| formula | space group | system | experimental value | functional | remark | result |
|---|---|---|---|---|---|---|
| Ac4BiTe3 | I4/mmm | - | - | Eliashberg theory (on r2SCAN's linear response, with PBEsol's spin-orbit correction) | - | product λ⟨ω²⟩ of EPC constant and mean square phonon frequency 32.3 meV²; r2SCAN logarithmically averaged phonon energy ħω_log, with the spin-orbit coupling correction if any 7.7 meV |
| orthorhombic LaFeO3 | Pnma | - | saturation moment per atom 0.0088 μB (orthorhombic perovskite, single crystal, in a saturating field, weak ferromagnetic moment of canted antiferromagnet) | r2SCAN+U | - | magnetic moment per atom 0.0 Bohr magnetons per atom |
| Cr4SiSe8 | F-43m | - | - | r2SCAN+U | - | volume 22 A^3/atom |
| Sr2Pd5Sb3 | Ibam | (101) surface | - | DFT (r2SCAN) | - | surface energy σ 0.7 J/m2 |
| Zr3ZnO | Cmcm | - | - | r2SCAN+rVV10 | - | bulk modulus 147 GPa |
| KGaTe2 | I-42d | - | - | r2SCANh | - | computed band gap 2.3 eV |
| (121) SrFeO4 surface | I41/a | - | - | DFT (r2SCAN) | may be polar | surface energy σ 0.8 J/m2 |
| ilmenite-type ZnGeO3 | R-3 | temperature: 300, carriers: electrons, doping: 19 | - | DFT (r2SCAN) | - | longitudinal modulus used as AMSET input 287 GPa |
| Sr2ZnAsN | P21/m | - | - | DFT (r2SCAN) | - | volumetric mass density 4.84 g/cm³; formation energy with respect to competing phases -58 meV atom⁻¹; cohesive energy Ec 3.54 eV atom⁻¹ |
| (131) ordered Hf2Cd0.5Zn0.5 surface | Cmmm | - | - | DFT (r2SCAN) | - | electron work function 4.4 eV |
| BiInTe | Pnma | temperature: 300, bands: hse06, carriers: holes, doping: 19 | - | strained cells' stresses (r2SCAN+rVV10) | - | longitudinal modulus used as AMSET input 45 GPa |
| CdTe | - | - | - | a photodiode's simulation (drift-diffusion, with HSE06's gap and AMSET on r2SCAN's bands) | - | photodiode quantum efficiency (QE) at 355 nm 100 % |
| CaAl5 | P6/mmm | - | - | DFT (r2SCAN) | - | G 32 GPa; modulus of elasticity in tension 83 GPa |
| (201) SnGe2O6 surface | P42/mnm | - | - | r2SCAN+rVV10 | - | surface energy σ 1.3 J/m2 |
| TaS2 | P-6m2 | - | TaS2 (phase not stated): density 6.86 g/cm³ | r2SCAN+rVV10 | - | volumetric mass density 6.94 g/cm³; formation energy with respect to competing phases -12 meV atom⁻¹; total DOS at the Fermi energy 0.58 per eV per atom |
| HfV2O7 | Pa-3 | - | HfV2O7 (Pa-3): Young's modulus 73 GPa (film, nanoindentation) | DFT (r2SCAN) | - | G 34 GPa; modulus of elasticity in tension 89 GPa |
| BaErCuSe3 | Cmcm | temperature: 300, mass of: Ba, mass: 85.5 | - | Boltzmann equation in PET-OMat, on a structure that the potential relaxed and DFT didn't, with Ba's mass set to 85.5 | - | proportion of lattice thermal conductivity due to intermode tunnelling at 300 K (Boltzmann transport, ML interatomic potential, modified mass for one element) 7.13 %; 4ph share of the total scattering rate of heat-carrying phonons at 300 K (phonon BTE with an ML potential, mass substitution on one element) 11.0 %; phonon MFP at 50% κL accumulation at 300 K from the MLIP-based BTE with the atomic mass of one element modified 18.0 nm; a-axis lattice thermal conductivity at 300 K (BTE, machine-learned potential, atomic mass of one element modified) 2.74 W/(m K); MLIP-based phonon thermal conductivity in the b direction at 300 K from Boltzmann transport theory with one element's mass artificially altered 1.03 W/(m K); κ_lat,c (300 K, BTE, ML potential, mass substitution on one element) 1.46 W/(m K) |
| KPt2 | Fd-3m | - | - | r2SCAN, with independent particles | - | thin-film extinction coefficient (k) at λ = 365 nm 2.29; Re(ñ) of the film at 365 nm 1.31 |
| Mg3Ga2Se6 | R3 | - | - | r2SCAN+rVV10 | - | largest principal value of the r2SCAN BTE lattice thermal conductivity tensor at 300 K 4.47 W/(m K) |
| tetragonal TlInSe2 | I4/mcm | - | - | Boltzmann equation in r2SCAN | - | average frequency-normalised phonon linewidth at 300 K (Boltzmann transport, r2SCAN) 14.85 % |
| Zn4BeS5 | I-4m2 | - | - | DFT (r2SCAN) | - | volumetric mass density 3.87 g/cm³; formation energy with respect to competing phases 22 meV atom⁻¹; cohesive energy Ec 3.45 eV atom⁻¹ |
| Pd5InP | P4/mmm | - | - | DFT (r2SCAN) | - | volume 16 A^3/atom |
| Y2GeAs | Cmcm | - | - | DFT (r2SCAN) | - | volume 24 A^3/atom |
| TaRhP | Pnma | - | - | DFT-PBEsol | - | magnetic moment per atom 0.0 Bohr magnetons per atom |
| (10-11) Sc3SeS2 surface | P63/mmc | - | - | DFT-PBEsol | - | surface energy σ 0.9 J/m2 |
| Mo2Te3Se | P3m1 | - | - | HSE06+D3 | - | computed band gap 0.8 eV |
| YAuAl2 | Cmcm | - | - | r2SCAN, from the Fermi surface | - | ⟨ħω_p⟩ 3.66 eV |
| NaPb2BiO6 | R3 | - | - | Meep, on r2SCAN with the gap of HSE06 | - | metalens zone efficiency at 633 nm 78.4 % |
| Sr(N3)2 | Fddd | - | - | r2SCAN with independent particles and HSE06's gap, at 589 nm | - | double refraction at 589 nm (if that is longer than the direct-gap wavelength) 0.670; sub-direct-gap refractive index n(589 nm) 1.91 |
| Ti4TaC4 | I4/m | - | - | r2SCAN+rVV10 | - | ΔHf -0.9 eV atom⁻¹ |
| Ca2ZrN2 | P-3m1 | - | - | r2SCAN+rVV10 | - | volume 17 A^3/atom |
| BiNiIO6 | P-31c | - | - | Boltzmann equation in r2SCAN+U | - | coherence fraction κC/κL at 300 K (r2SCAN+U, BTE) 7.43 %; mean fractional phonon linewidth ⟨Γ/ω⟩ at T = 300 K from r²SCAN+U 1.6 % |